Computed values

Co11Mn2Pt7 (space group P-1, no. 2); r2SCAN meta-GGA; atomic volume: 12.9 Å3/atom
palladium monosilicide (space group P2_13, no. 198); r2SCAN meta-GGA; atomic volume: 14.2 Å3/atom [experimental value: PdSi (Pnma): volume = 14.65 Å³/atom (diffraction)]
Bi3OZr5 (space group P6_3/mcm, no. 193); r2SCAN meta-GGA; atomic volume: 20.9 Å3/atom
O25Ta3V7 (space group P4/n, no. 85); r2SCAN meta-GGA; atomic volume: 12.7 Å3/atom
PtS4Ti (space group P4_122, no. 91); r²SCAN+rVV10; atomic volume: 19.4 Å3/atom
K2Mg6NaO12RbSn2 (space group C2/m, no. 12); r2SCAN meta-GGA; atomic volume: 11.8 Å3/atom
Nd2O5Re (space group I4/m, no. 87); r2SCAN meta-GGA; atomic volume: 14.4 Å3/atom
BaSb2Te4 (space group Pnma, no. 62); r²SCAN+rVV10; atomic volume: 35.3 Å3/atom